Computed values

InSnTaS6 [P312], (11-23) surface
functional: DFT-r2SCAN
remark: perhaps lowered by a distortion
E_surf: 0.14 J/m²

Ba2CaH6 [P-3m1], (10-11) surface
functional: r²SCAN+rVV10
E_surf: 0.52 J/m²

Nb3As [Pm-3n]
functional: DFT-r2SCAN
average volume per atom: 16.8 Å³/atom
experiment: Nb3As (P42/n): volume = 17.22 Å³/atom (diffraction)

AgCdBeBS4 [I-4], Pd on Ag's site
functional: the study of a defect (r²SCAN+rVV10, against HSE06's band edges)
defect formation energy (DFE) with E_F at the center of the band gap, under defect-favoring growth conditions: 0.88 eV

triclinic Sr15LaTa7TcO24N8 [P1]
functional: DFT-r2SCAN
maximum atomic magnetic moment μ_max: 1.52 Bohr magnetons
magnetization: 0.00 T
energy by which FM order is favored over the best competing order: -30 meV per magnetic atom

tetragonal CsTa8B2Te8 [P422]
functional: DFT-r2SCAN
net magnetization: 0.00 Bohr magnetons per atom

HoPd2Sn [Fm-3m]
functional: DFT-r2SCAN
average volume per atom: 18.9 Å³/atom
experiment: volume = 18.84 Å³/atom (diffraction)

tetragonal BaCu4Se3 [P4/mmm]
functional: DFT-r2SCAN
density: 6.70 g/cm^3
decomposition energy ΔE_d (compound minus competing phases): 67 meV atom⁻¹
cohesive energy (E_coh): 3.80 eV per atom

tetragonal Zr3Te [I-4], (110)-oriented surface
functional: RPBE
RPBE-calculated hydrogen adsorption energy ΔE_H*: -0.73 eV
OH adsorption energy (RPBE): -1.42 eV
E_ads(H) − E_ads(OH) (RPBE): 0.69 eV

Li2CuAl3Ge6N12 [Pc], (130) surface
functional: DFT-r2SCAN
remark: may be polar
E_surf: 1.94 J/m²

Ca2TiVO6 [P21/c]
functional: DFT-HSE06
E_f: -3.08 eV per atom

hexagonal SrPtC4 [P6/mmm]
functional: DFT-r2SCAN
modulus of rigidity: 57 GPa
E-modulus: 144 GPa

orthorhombic Mn4GeP [Pnma], (010)-oriented surface
functional: DFT-r2SCAN
work function: 4.05 eV

Os3Ir2ZnSi4 [R-3m]
functional: DFT-r2SCAN
average volume per atom: 12.8 Å³/atom

Co2PtGe4As2 [P21/c]
functional: DFT-r2SCAN
average volume per atom: 16.0 Å³/atom

ZnCoS2 [I-42d]
functional: DFT-r2SCAN
calculated band gap: 1.35 eV